At the DFT (PBE) level, the zinc-blende gallium phosphide (110) surface (F-43m, no. 216) (3.9 Å film) shows an ionization potential (IP) of 5.6 eV. Experiment gives the (110) surface of GaP (F-43m) an ionisation energy of 6.01 eV ((110) face).
At the DFT-LDA level, the (001) surface of rock-salt TiN (Fm-3m) (16.8 Å film) shows a specific surface energy of 1.7 J m-2.
According to PBE+D3(BJ), 2H-lead iodide has an atomic volume of 42 Å³/atom. Experiment gives it a volume of 41.79 Å³/atom (diffraction).
At the PBEsol0 level, BaPbTi2O6 (R3m) (remark: doubtful: it includes the strain energy of another functional's geometry) shows an alloy formation enthalpy from the R3m parent compounds BaTiO3 and PbTiO3 of 2.956 meV atom⁻¹.
At the PET-OMat-S (machine-learned potential) level, the point defect Sc_Ge^{0} in ScAuGe (P63mc, no. 186) (36-atom cell, from the pure elements) shows a formation energy of 1.7 eV.
According to DFT (r2SCAN), the point defect H_i^{0} in lead titanate (P4mm, no. 99) (30-atom cell, from the pure elements) (remark: doubtful: it includes the strain energy of another functional's geometry) has a formation energy of 1.6 eV.
At the DFT (PBE) level, the point defect V_Sb^{0} (site 3 of 6) in ordered In0.5Al0.5As0.25Sb0.75 (Pm, no. 6) (32-atom cell, from the pure elements) shows a formation energy of 2.5 eV.
According to DFT-LDA, the ordered Cd0.5Zn0.5S0.5Se0.5 (010) surface (Pmc21, no. 26) (7.0 Å film) has an E_vac − E_CBM of 4.2 eV.
According to PBE+D3(BJ), a sheet of HfSSe (P3m1) (1 layer) has a cleavage energy of 0.4 J m-2.
According to DFT (PBE), HfSnSe4 (Imma, no. 74) has an E_f of -0.8 eV per atom.
At the WC level, V substituting for Mo (site 1 of 2) in TiNb2Mo2N5 (P3m1) (25% V) shows an average DOS within approximately ±0.4 eV of the Fermi level of 0.342 states/eV per atom.
According to DFT (PBEsol), the (11-20) surface of wurtzite GaAs (P63mc) (10.0 Å film) has a mean nearest-neighbour distance of 2.429 Å, a height difference between the highest and lowest nuclei in the film of 8.382 Å and a closest atom–atom distance of 2.399 Å.
At the DFT (PBE) level, the point defect Zn_Li in lithium nickel oxide (I41/amd, no. 141) (1 in 8) shows a substitution energy of 1.4 eV.
At the DFT (PBEsol) level, the Ni2AuSn (001) surface (Cmcm, no. 63) (8.6 Å film) shows a mean nearest-neighbour distance of 2.578 Å, a height difference between the highest and lowest nuclei in the film of 6.919 Å and a closest atom–atom distance of 2.513 Å.
At the DFT (PBEsol) level, the (001) surface of rutile MnF2 (P42/mnm) (9.9 Å film) (remark: not the ground state) shows an E_vac − E_CBM of 2.9 eV.
According to DFT (PBE), the point defect Sb_Pb in lead(IV) sulfide (Ibam, no. 72) (under +1% of biaxial strain in the (100) plane, 1 in 8) has a calculated ε(lowest unoccupied) − ε(highest occupied) of 0.000 eV.
At the HSE06@PBE level, a sheet of BiSbTe3 (R3m, no. 160) (1 layer) shows a calculated band gap of 1.2 eV.
At the DFT (PBE) level, the (110) surface of GaAlN2 (P4/mmm) (8.3 Å film) shows an E_vac − E_CBM of 3.3 eV.
According to DFT (r2SCAN), the point defect Ti_Ta^{0} in Ta2TiC3 (Immm, no. 71) (30-atom cell, from the pure elements) has a formation energy of -0.8 eV.
At the DFT (PBEsol) level, KLiSnN2 (P-4m2, no. 115) shows a calculated widest band gap in the vicinity of the Fermi level of 0.583 eV and a calculated ε(lowest unoccupied) − ε(highest occupied) of 0.583 eV.
At the optB88-vdW level, Ni substituting for Si in LuRu2Si2 (I4/mmm) (1 in 10) shows an average DOS within approximately ±0.4 eV of the Fermi level of 0.622 states/eV per atom.
According to DFT (PBEsol), the point defect V_Li^{0} in LiNbO3-type lithium tantalate (40-atom cell) has a total spin magnetic moment of the cell of 1 μB and a maximum atom-resolved spin moment of 0.112 μB.
According to DFT (PBEsol), bismuth antimonide (P2/c, no. 13) has a unit-cell parameter a of 4.550 Å, a length of lattice vector b of 8.869 Å, a c-axis length of 7.675 Å, a density of 8.486 g/cm³, a mean nearest-neighbour distance of 2.966 Å and a conventional unit cell angle β of 123.3 °. In experiments on BiSb (R-3m), the density is 8.392 g/cm³ (284.15 K, specific gravity of Bi-Sb alloy).
According to HSEsol, the (10-10) surface of Zn2SSe (P63mc) (10.3 Å film) has an ionization potential (IP) of 6.3 eV.